Calculated properties

FeB-type TiSi in Pnma by PW91 (remark: doubtful: it includes the strain energy of another functional's geometry) => ΔHf -0.75 eV atom⁻¹; vs experiment: formation enthalpy = -39.2 kcal/mol, or -0.85 eV/atom (298 K)
zinc-blende SiC by SCAN (remark: doubtful: it includes the strain energy of another functional's geometry) => ΔHf -0.34 eV atom⁻¹; vs experiment: formation enthalpy = -62.7 kJ/mol (3C, 298 K)
barium strontium hafnium oxide BaSrHf2O6 in Imm2 by vdW-DF-C09 (remark: doubtful: it includes the strain energy of another functional's geometry) => ΔHf -3.73 eV atom⁻¹
palladium silicide PdSi in P213 by PBE => ΔHf -0.37 eV atom⁻¹; vs experiment: PdSi (Pnma): formation enthalpy = -57.7 kJ/mol (298 K)
sodium lithium yttrium sulfide NaLiY2S4 in C2/m by PBEsol => ΔHf -1.91 eV atom⁻¹
kieserite-type MgH2SeO5 in C2/c by MACE-MPA-0 (machine-learned potential) => ΔHf -1.49 eV atom⁻¹; vs experiment: MgH2SeO5 (phase not stated): formation enthalpy = -1294.4 kJ/mol (298 K)
lutetium indium nitride Lu2In3N5 in Immm by PBE (remark: doubtful) => ΔHf -0.56 eV atom⁻¹
intermetallic PdIr3Co12 in P-6m2 by SevenNet-l3i5 (machine-learned potential) => ΔHf 0.04 eV atom⁻¹
yttrium indium oxide Y7InO12 in Pm by SevenNet-0 (machine-learned potential) => ΔHf -3.25 eV atom⁻¹
SnSi2S3O3 in P1 by PBEsol => ΔHf -1.39 eV atom⁻¹
tantalum niobium silicide Ta2NbSi6 in C222 by PET-OMat-S (machine-learned potential) => ΔHf -0.49 eV atom⁻¹
WRh3 in P63/mmc by MACE-MPA-0 (machine-learned potential) => ΔHf -0.27 eV atom⁻¹
LaMnSi2 in Cmcm by LDA (remark: doubtful: it includes the strain energy of another functional's geometry) => ΔHf -0.61 eV atom⁻¹
W3TaGe4Si4 in Cm by r2SCAN => ΔHf -0.12 eV atom⁻¹
magnesium cadmium zinc telluride MgCd2ZnTe4 in I-4 by PBE => ΔHf -0.56 eV atom⁻¹
FeGa3 in P42/mnm by PBE => ΔHf -0.24 eV atom⁻¹; vs experiment: formation enthalpy = -99.2 kJ/mol (powder, 298 K, direct synthesis calorimetry)
HfSiC2 in P63mc by LDA (remark: doubtful: it includes the strain energy of another functional's geometry) => ΔHf -0.04 eV atom⁻¹
Zn2NCl in R3m, nanosheet, 1 ML by LDA (remark: doubtful: it includes the strain energy of another functional's geometry) => ΔHf -0.42 eV atom⁻¹
intermetallic Ti3Fe5 in Im-3m by PBE (remark: doubtful: it includes the strain energy of another functional's geometry) => ΔHf -0.27 eV atom⁻¹
Ge3Si3P4As2 in Cm, nanosheet, 1 ML by SevenNet-0+D3(BJ) (machine-learned potential) => ΔHf 0.00 eV atom⁻¹
tungsten aluminum arsenide WAlAs in I4mm by PBE (remark: doubtful: it includes the strain energy of another functional's geometry) => ΔHf -0.07 eV atom⁻¹
cobalt nickel tin sulfide Co2NiSn2S2 in C2/m by PET-OMat-S (machine-learned potential) => ΔHf -0.36 eV atom⁻¹
Mo3WTeS7 in Pm by LDA (remark: doubtful: it includes the strain energy of another functional's geometry) => ΔHf -0.82 eV atom⁻¹
intermetallic Zr2Au in I4/mmm by rev-vdW-DF2 (remark: doubtful: it includes the strain energy of another functional's geometry) => ΔHf -0.46 eV atom⁻¹